First-principles data

Task: estimate the GGA-PBEsol result for gamma-TaNO ((001) plane strained biaxially by -0.8%).
Answer: volume 13 Å³ per atom
Experimentally, unstrained TaNO (C2/m) has a volume of 13.51 Å³/atom (diffraction).

Task: estimate the AFQMC result for B1 NaBr.
Answer: volume 26 Å³ per atom
Experiment gives it a volume of 26.64 Å³/atom (diffraction).

Q: What does HSE give for Mg7Se3Te4 [R3m, no. 160]?
A: The volume is 30 Å³ per atom.

Task: estimate the HSE result for MgCdZn3Te5 [R3m, no. 160].
Answer: volume 31 Å³ per atom

Task: estimate the PET-OMat-S (machine-learned potential) result for Zr2CrN [P-3m1, no. 164].
Answer: volume 16 Å³ per atom

Q: What does GGA-PBEsol give for HgZn4SeTe4 [Cm, no. 8] ((001) plane strained biaxially by +0.75%)?
A: The volume is 28 Å³ per atom.

Q: What does r²SCAN give for Sn5Ge2Si3 [Imm2, no. 44]?
A: The volume is 28 Å³ per atom.

Q: What does r²SCANh give for ScAlN2 [P-4m2] (at 8 GPa)?
A: The volume is 12 Å³ per atom.

Task: estimate the HSE result for RbPBr6 [C2/m, no. 12].
Answer: volume 38 Å³ per atom

Task: estimate the r²SCAN result for BaCa3S4 [Cmmm, no. 65].
Answer: volume 26 Å³ per atom

Q: What does r²SCAN+SOC give for In2GaNSb2 [P3m1, no. 156]?
A: The volume is 26 Å³ per atom.

Q: What does SevenNet-l3i5 (machine-learned potential) give for Sr2SeTe [P4/mmm, no. 123]?
A: The volume is 35 Å³ per atom.

Q: What does HSE06+D3(BJ) give for InSiS3 [P-31m, no. 162]?
A: The volume is 21 Å³ per atom.

Q: What does r²SCAN+rVV10+SOC give for CdGe2Cl6 [C2/m, no. 12]?
A: The volume is 25 Å³ per atom.

Task: estimate the GGA-PBEsol result for Zn5SSe4 [I-4, no. 82].
Answer: volume 22 Å³ per atom

Q: What does MACE-MPA-0 (machine-learned potential) give for CoSnSi [P2_1/m, no. 11]?
A: The volume is 16 Å³ per atom.